Benchmark for (NH4)2PO2NH2S (P-1)

Volume
- calculated, r2SCAN+rVV10: 9.34 Å³/atom
- expt.: 9.70 Å³/atom (diffraction)